Calculated properties

Compound  Space group  System  Theory  Atomic volume [Å^3/atom]  lab value
lanthanum oxide (La2O3)  R-3m  -  DFT (r2SCAN)  19.5  La2O3 (Ia-3): volume 18.62 Å³/atom (diffraction)
VBrF2  P4/mmm  -  r2SCAN+U  19.0  -
scandium indium sulfide (ScIn3S6)  P-4m2  -  r2SCAN+rVV10  23.3  -
niobium telluride (Nb2Te5)  P-3m1  -  r2SCAN+rVV10  28.9  -
GeMo2N4  Pc  -  DFT (r2SCAN)  11.3  -
calcium ruthenium selenide (CaRu2Se5)  Pmn2_1  no spin  DFT (r2SCAN)  20.2  -
Hg2ZnO3  Pc  -  r2SCAN+rVV10  14.5  -
titanium niobium arsenide (Ti3NbAs5)  C2/m  -  r2SCAN+rVV10  18.9  -
Ru2CuSn  P3  -  DFT (r2SCAN)  14.9  -
Cu3ZnO4  P42/mmc  -  DFT (r2SCAN)  11.0  -
YMnAlSi2  P-3m1  -  DFT (r2SCAN)  20.0  -
sodium neodymium bismuth oxide (Na4Nd3Bi3O10)  P-1  no spin  r2SCAN+rVV10  16.0  -